Simulation summary

With DFT-PBEsol, we obtain for a Bi-for-Ge substitution (Bi_Ge) (4-fold site) in Sn3Ge3N8 (space group No. 44) (1 in 6) (remark: doubtful) a substitutional energy of 1.90 eV. With DFT (LDA), we obtain for a (0001) slab of rhombohedral Sb (space group No. 166) (14.7 Å film) (remark: doubtful: it includes the strain energy of another functional's geometry) a surface energy per unit area of 0.34 J m-2. Calculations on InAlAsSb (space group No. 160) with DFT-PBE yield a cell length a of 4.364 Å and a lattice parameter c of 21.63 Å. Calculations on 2H-GaS with HSE06@PBE yield a computed direct gap Eg,dir of 2.449 eV. When it is measured, the smallest direct gap is 2.92 eV (modulated reflectance at room temperature). With DFT-r2SCAN, we obtain for a (1 0 1) slab of L10 NiFe (space group No. 123) (4.1 Å film) a WF of 4.84 eV. With DFT-PBE, we obtain for NaMnP (space group No. 129) a volume of 16.6 Å³/atom. With DFT-PBEsol, we obtain for an O-for-N substitution (O_N) (next to 3 Hf and 3 Ti) in HfTi3N4 (space group No. 166) (1 in 16) a DOS near EF (about ±0.4 eV) of 0.385 states/eV per atom. Calculations on a Bi-for-Si substitution (Bi_Si) (site 1 of 2) in Ta6Ni16Si7 (space group No. 225) (1 in 7) with PET-OMat-S (machine-learned potential) yield a substitutional energy of 4.65 eV.